Sr4ON2 in P-1
functional: r2SCAN
crystal density: 4.36 g/cm^3
decomposition energy (negative if stable): 67 meV per atom
E$_{coh}$ per atom: 4.07 eV atom⁻¹

TaRu$_{16}$Si$_{15}$ in Fm$\bar{3}$m
functional: r2SCAN
bulk modulus: 279 GPa

Mn$_2$Fe$_2$OsF$_{15}$ in P2$_1$/c
functional: r2SCAN+U
G-modulus: 21 GPa
modulus of elasticity in tension: 47 GPa

Er1 Fe3 N4 in P3_121
functional: r2SCAN
V/N: 11.8 Å³ per atom

Fe2TcO5 in P-3c1
functional: HSE06
calculated band gap: 2.37 eV

FeBr$_2$ (ferrous bromide) in Pbcn
functional: r2SCAN+U+rVV10
magnetic moment per atom: 0.00 Bohr magnetons per atom
experiment: FeBr2 (P-3m1): saturation moment per atom 1.416 μB (in a saturating field, 4.2 K, magnetization above the metamagnetic transition at 3.15 T)

MoB$_2$O$_6$ in P1
functional: r2SCAN
G-modulus: 30 GPa
modulus of elasticity in tension: 72 GPa

FeGa$_2$Sn in P$\bar{1}$
functional: r2SCAN
magnetic moment per atom: 0.00 Bohr magnetons per atom

beta-PdBi$_2$(001) surface
functional: r2SCAN
surface energy σ: 0.20 J/m2

Mn$_4$OsIr$_2$Ga in Pmm2
functional: r2SCAN
magnetic moment per atom: 1.00 Bohr magnetons per atom

Ag$_2$ZnCoS$_3$ in Pm
functional: r2SCAN+rVV10
crystal density: 5.90 g/cm^3
decomposition energy (negative if stable): 70 meV per atom
E$_{coh}$ per atom: 3.62 eV atom⁻¹
total density of states (TDOS) at E$_F$: 0.08 per eV per atom

BiCuO$_2$F in P4mm
functional: r2SCAN
bulk modulus: 85 GPa

RhSF in P63mc
functional: r2SCAN
V/N: 16.1 Å³ per atom

Ge1 Se6 Y2 Zr1 in Fdd2
functional: HSE06+D3
V/N: 25.5 Å³ per atom

V2SF4 in P4/nmm
functional: r2SCAN+U
V/N: 15.2 Å³ per atom

MnOs2B2 in P-3m1
functional: r2SCAN
magnetic moment per atom: 0.00 Bohr magnetons per atom

Re$_2$FeB$_6$ in P6$_3$/mmc
functional: r2SCAN
V/N: 8.6 Å³ per atom

CsK$_2$As in Fm$\bar{3}$m
functional: AFQMC on cohesion (with the RPA's size correction)
cohesive energy from auxiliary-field quantum Monte Carlo: 1.75 eV atom⁻¹
correlation fraction of the cohesive energy (E$_{coh}$^corr/E$_{coh}$): 64 %

Ba3Ti2VN6 in P4/nmm
functional: r2SCAN
formation energy per atom: -1.40 eV atom⁻¹

CO$_2$ (carbon dioxide) in C2
functional: optB86b-vdW
magnetic moment per atom: 0.00 Bohr magnetons per atom

wolframite-type InVO4 in P2/c
functional: r2SCAN
V/N: 11.0 Å³ per atom
experiment: InVO4 (Cmcm): volume 13.53 Å³/atom (diffraction)

CuVO$_2$ in R$\bar{3}$m
functional: r2SCAN+rVV10
G-modulus: 58 GPa
modulus of elasticity in tension: 157 GPa

Ca$_3$YTiNb$_3$O$_{12}$ in Pc, double counting: fixed, bands: pbesol, kelvin: 600
functional: PBEsol+DMFT at 600 K with a fixed double counting
proportion of states on the magnetic ions at the poorer edge of the DMFT band gap, defined as 0 if the gap is absent or set by a broad band: 0.00 %

Ba$_2$InV$_3$O$_{11}$ in P2$_1$/c
functional: G0W0 from r2SCAN
smallest vertical quasi-particle gap at the G₀W₀ level with an r²SCAN reference: 5.55 eV
lowest direct bandgap relative to the fundamental bandgap (one-shot GW from r2SCAN): 0.03 eV

Ba$_3$Ca$_4$Gd$_3$Lu$_3$NiTe$_{12}$ in R3
functional: r2SCAN
bulk modulus: 34 GPa

HgNbSe$_3$ in C2
functional: r2SCAN+rVV10
V/N: 27.3 Å³ per atom

BiCu$_4$O$_4$ in P1
functional: r2SCAN+rVV10
crystal density: 7.28 g/cm^3
decomposition energy (negative if stable): 67 meV per atom
E$_{coh}$ per atom: 4.15 eV atom⁻¹

CuGe2N3 in Cmc21
functional: r2SCAN
formation energy per atom: -0.02 eV atom⁻¹

Fe$_9$Be$_9$AlSi$_8$ in I4mm
functional: r2SCAN
bulk modulus: 211 GPa

orthorhombic perovskite sodium manganese trifluoride
functional: r2SCAN+U
V/N: 12.6 Å³ per atom
experiment: volume 12.76 Å³/atom (diffraction)

Sb$_2$B$_4$O$_8$(C$_2$O$_4$) in P$\bar{1}$
functional: r2SCAN+rVV10
crystal density: 3.54 g/cm^3
decomposition energy (negative if stable): 88 meV per atom
E$_{coh}$ per atom: 5.91 eV atom⁻¹

ScTi4Co3Pd12 in R3m, double counting: fixed, bands: pbesol, kelvin: 600
functional: PBEsol+DMFT at 600 K with a fixed double counting, paramagnetic
band gap of the paramagnetic state from DMFT: 0.0 eV
ratio of the DMFT effective mass to the band mass: 1.93
DMFT-calculated electronic heat capacity coefficient per f.u.: 93.3 mJ/(mol K²)
largest persistent on-site moment along one axis in the paramagnetic DMFT solution: 0.80 Bohr magnetons
largest equal-time local moment along one axis in DMFT: 1.62 Bohr magnetons